Na3ClBr2 (P-3m1), at 0.5 GPa; PBEsol; lowest Γ-point phonon frequency excluding acoustic modes (imaginary reported as negative) 64.37 cm^-1; mean clamped-ion dielectric constant 2.846; zero-frequency electronic refractive index (directional average) 1.687; refractive index difference ne − no -0.006
HfTiNb₆ (Cmmm, No. 65); PBEsol; K0 160 GPa
Li4CuNBrCl (Imm2), +1% biaxial strain in the (010) plane; PBEsol (remark: doubtful); static dielectric constant κ 9.4
GdSiO (C2/m, No. 12); r2SCANh; maximum spin magnetic moment on a single atom 6.937 Bohr magnetons
CsCl-type ruthenium aluminide, -3.6% uniaxial deformation along [001]; PBEsol; average DOS within approximately ±0.2 eV of the Fermi level 0.749 states/eV per atom; Fermi velocity averaged over the Fermi surface 5.810 10⁵ m/s; ħω_p (directional average) 7.988 eV; unscreened plasma energy in the basal plane 7.912 eV; intraband plasma energy for polarisation parallel to the c axis 8.137 eV; ⟨ρλ⟩ (orientational average) 5.502 10⁻¹⁶ Ω m²
CsRb2P (Fm-3m); r²SCAN; lowest Γ-point phonon frequency excluding acoustic modes (imaginary reported as negative) 60.58 cm^-1
ZrTaSnS₆ (P3m1, No. 156); r2SCAN+D3(BJ); mass density 4.980 g/cm^3; average nearest-neighbor distance 2.530 Å; unit-cell parameter a 3.565 Å; length of lattice vector c 17.67 Å; mean distance d_avg of the 3 nearest atoms from the S site 2.530 Å
In₂GaP₂Sb (P3m1, No. 156); HSE06; calculated band gap 0.00 eV
SrAg₂Se₂ (P3̄m1, No. 164); PBEsol (remark: without LO-TO splitting); maximum zone-center phonon frequency (no LO-TO splitting) 167 cm^-1
AgTlTe (Cmcm, No. 63); r²SCAN; cell volume per atom 28.8 Å³/atom; vs measured: AgTlTe (Pnma): volume = 27.63 Å³/atom (diffraction)
SnGe3S2Se2 (R3m); r²SCAN (remark: doubtful: it relaxed to a cell whose proportions differ from the given one's by over 8%); effective mass of electrons 0.24 m₀
WMoPt₄ (P4/mmm, No. 123), +1.6% uniaxial deformation along [001]; HSE06; calculated band gap 0.00 eV
KMg₄As₃ (P4/mmm, No. 123), keeping the KMg₄Sb₃ lattice; PBEsol; average nearest-neighbor distance 2.881 Å; mean first-shell distance ⟨R⟩ for the As site 2.774 Å
CaScZn₄ (Pmmm, No. 47), under biaxial strain of +2% in the (001) plane, other dimensions fixed; r2SCAN+D3(BJ); average DOS within approximately ±0.2 eV of the Fermi level 0.521 states/eV per atom; E_strain 7.072 meV per atom; mean in-plane stress (negative in compression) 2.940 GPa
Al₃BP₄ (Amm2, No. 38); SG4; formation energy from the elements -0.29 eV per atom
AgAuIn₂ (Amm2, No. 38); HSEsol; calculated band gap 0.00 eV
AgPCO (P2₁/m, No. 11); LDA; lowest Γ-point phonon frequency excluding acoustic modes (imaginary reported as negative) -46.71 cm^-1
magnesium selenate (I4̄, No. 82); PBEsol; lowest Γ-point phonon frequency excluding acoustic modes (imaginary reported as negative) 97.33 cm^-1; mean clamped-ion dielectric constant 2.209; zero-frequency electronic refractive index (directional average) 1.486; refractive index difference ne − no 0.007
MgZn₅S₄Se₂ (P3m1, No. 156); MACE-MPA-0 (machine-learned potential); K0 61 GPa
MoZnSb (I4mm, No. 107); PBEsol; ρ(300 K) 58.6 μΩ cm
Cd₃ZnS₂Te₂ (P3m1, No. 156); r²SCAN; calculated direct band gap 0.548 eV
CsNaSn₂Sb₂ (P3̄m1, No. 164); r²SCAN; calculated band gap 0.00 eV
NbRh₃Ga₂ (P4/mmm, No. 123); HSE06; average DOS within approximately ±0.2 eV of the Fermi level 0.269 states/eV per atom; G_VRH 101.8 GPa; Young's modulus E in the Hill approximation 266.3 GPa; c11 360.2 GPa; c12 161.1 GPa; c13 169.1 GPa
zinc telluride (P6₄22, No. 181); r2SCANh; calculated direct band gap 1.557 eV; vs measured: ZnTe (F-43m): band gap = 2.26 eV (298 K)
SrTiNiAs₂ (I4̄m2, No. 119); PET-OMat-S (machine-learned potential); cell volume per atom 20.5 Å³/atom
Mg₃Al₂O₆ (R3m, No. 160); PET-MAD-S 1.6 (machine-learned potential); cell volume per atom 10.5 Å³/atom
ZrTiPtSe₆ (P3m1, No. 156); rVV10; K0 41 GPa
MgCdZnS₃ (R3m, No. 160), -2% uniaxial deformation along [112̄0]; r²SCAN (remark: without LO-TO splitting); maximum zone-center phonon frequency (no LO-TO splitting) 369 cm^-1
TlMgInI₂Br₄ (C2, No. 5); DD-r2SCANH; calculated band gap 4.10 eV
Hg2GeTe4 (I-4), +2.25% shear strain between [001] and [100]; r²SCAN (remark: without LO-TO splitting); maximum zone-center phonon frequency (no LO-TO splitting) 229 cm^-1
BaMgZnGa₂ (I4̄m2, No. 119), +1% uniaxial deformation along [110]; LDA; average DOS within approximately ±0.2 eV of the Fermi level 0.465 states/eV per atom
CsInS₂ (R3̄m, No. 166); LDA; c13 34.76 GPa; c33 102.7 GPa; c44 27.31 GPa; Poisson's ratio (Hill) 0.300; longitudinal sound velocity vl (polycrystalline) 4.127 km/s; isotropic aggregate VS 2.204 km/s